DFT results

| formula | symmetry | system | theory | remark | result | experiment |
|---|---|---|---|---|---|---|
| tetragonal YScIn₆ | No. 123 | - | MACE-MPA-0 (machine-learned potential) | - | bulk modulus K 54 GPa | - |
| tetragonal Al₂TeSe₄ | No. 87 | uniaxial strain ε = -3% along [110] | HSE06 hybrid DFT | - | calculated minimum vertical band gap 2.617 eV | - |
| Cs2AuCdI | P4/nmm | at 2 GPa | DFT (PBEsol) | - | volume 36.4 Å³/atom | - |
| monoclinic Ag₂Ga₂S₃Se | No. 5 | - | GAM | without LO-TO splitting | highest-frequency Γ mode without LO–TO splitting 319 1/cm | - |
| tetragonal Ca₄AsS₂Cl | No. 139 | - | PET-MAD-S 1.6 (machine-learned potential) | - | formation enthalpy -2.20 eV atom⁻¹ | - |
| BaPt4Cd | F-43m | -1% biaxial strain in the (001) plane | PET-MAD-S 1.6 (machine-learned potential) | - | lowest q = 0 optical phonon frequency ν_opt (minus sign if imaginary) 61.16 1/cm | - |
| tetragonal Sc₂CoAg | No. 123 | - | PET-OMat-S (machine-learned potential) | doubtful: it relaxed to a cell whose proportions differ from the given one's by over 8% | lowest q = 0 optical phonon frequency ν_opt (minus sign if imaginary) 95.91 1/cm | - |
| TiCu2Ga | F-43m | - | SOGGA11 | - | formation enthalpy -0.18 eV atom⁻¹ | - |
| monoclinic CaTa₂O₆ (calcium metatantalate) | No. 12 | - | PET-OMAD-S (machine-learned potential) | without LO-TO splitting | highest-frequency Γ mode without LO–TO splitting 844 1/cm | - |
| rhombohedral CsSbTe₂ | No. 166 | - | DFT (PBEsol) | - | Hill shear modulus 15.58 GPa; Young's modulus (Voigt–Reuss–Hill average) 39.46 GPa; elastic stiffness constant C11 48.09 GPa; elastic stiffness constant C12 12.27 GPa; elastic stiffness constant C13 20.43 GPa | - |
| rhombohedral Cs₃TeO₃F₃ | No. 146 | - | DFT (PBEsol) | - | electron band mass 0.66 mₑ | - |
| CuAuSn | I4/mmm | +1.5% biaxial strain in the (001) plane | DFT-LDA | - | volume 17.5 Å³/atom | - |
| orthorhombic Pb₃Hg₃SeTe₅ | No. 25 | in the Cd₃Hg₃SeTe₅ lattice | OFR2 | - | calculated Eg 0.49 eV | - |
| tetragonal LaGe₂NbO₈ | No. 119 | - | HSE06+BSE | doubtful | electron–hole binding energy of the lowest direct excitonic state 0.763 eV; index of refraction at 589 nm (excitons included) 2.241 | - |
| cubic LaAuCu₄ | No. 216 | - | HSE06 hybrid DFT | without LO-TO splitting | highest-frequency Γ mode without LO–TO splitting 230 1/cm | - |
| MgZnO2 | P-4m2 | +2% uniaxial strain along [001], other dimensions held | r2SCAN meta-GGA | - | elastic strain energy 2.093 meV per atom; axial stress under uniaxial loading (tensile positive) 3.111 GPa | - |
| tetragonal SrHg₂Ge₂ | No. 139 | - | r2SCAN meta-GGA | - | theoretical density 8.513 g cm⁻³; average distance from each atom to its closest neighbor 2.915 Å; a-axis length 4.585 Å; c 11.77 Å; ⟨d⟩ from the Ge site to its 8 NNs 3.010 Å | - |
| monoclinic Zn₃CdSeS₂Te | No. 8 | - | SOGGA | doubtful: it includes the strain energy of another functional's geometry | ΔH_mix relative to Zn₄SeS₂Te (Cm) and Cd₄SeS₂Te (Cm) -13.97 meV per atom | - |
| orthorhombic LiNaNb₂O₆ | No. 25 | - | DFT (PBEsol) | without LO-TO splitting | highest-frequency Γ mode without LO–TO splitting 850 1/cm | - |
| cubic ScIrNiIn | No. 216 | - | BLYP | - | formation enthalpy -0.50 eV atom⁻¹ | - |
| rhombohedral CuPbF₆ | No. 148 | - | DFT-LDA | - | calculated Eg 0.00 eV | - |
| monoclinic Ca₂S₅O | No. 5 | - | DFT (PBEsol) | - | electron band mass 0.89 mₑ | - |
| rhombohedral BS (boron monosulfide) | No. 160 | - | r2SCAN+rVV10 | - | formation enthalpy -0.53 eV atom⁻¹ | - |
| orthorhombic La₂Y₂O₄TeSe | No. 38 | - | DFT (PBEsol) | - | polycrystalline longitudinal sound velocity 4.325 km/s; aggregate shear-wave velocity VS 2.086 km/s; Debye temperature from elastic constants 259.9 K | - |
| ZrSn2S5Se | P3m1 | -1.6% biaxial strain in the (0001) plane | r2SCAN+D3(BJ) | - | lattice strain Δd/d0 of the (0001) planes 0.984 % | - |
| HfTiNb8 | Cmmm | - | r2SCAN meta-GGA | - | volume 18.3 Å³/atom | - |
| tetragonal RbInS₂ | No. 140 | - | PET-OMAD-S (machine-learned potential) | - | volume 26.7 Å³/atom | RbInS2 (C2/c): volume 29.33 Å³/atom (diffraction) |
| monoclinic La₂Ga₂Te₃Se | No. 6 | - | PET-OMat-S (machine-learned potential) | - | bulk modulus K 49 GPa | - |
| orthorhombic MgWO₄ (magnesium wolframate) | No. 63 | - | r2SCAN meta-GGA | without LO-TO splitting | highest-frequency Γ mode without LO–TO splitting 994 1/cm | MgWO4 (wolframite, P2/c): highest zone-centre phonon 916.8 cm⁻¹ (highest Raman-active mode (Ag); infrared modes not listed, Raman spectroscopy) |
| Zr2CoSi2 | Immm | - | HSE06 hybrid DFT | - | calculated Eg 0.00 eV | - |
| LaAlSe2 | P21 | - | PET-MAD-S 1.6 (machine-learned potential) | - | Hill shear modulus 33.53 GPa; Young's modulus (Voigt–Reuss–Hill average) 83.74 GPa; VRH Poisson's ratio 0.249; polycrystalline longitudinal sound velocity 4.353 km/s; aggregate shear-wave velocity VS 2.517 km/s; Debye temperature from elastic constants 283.0 K | - |
| rhombohedral HfSeH₂ | No. 160 | - | GLLB-SC | - | electron band mass 0.34 mₑ | - |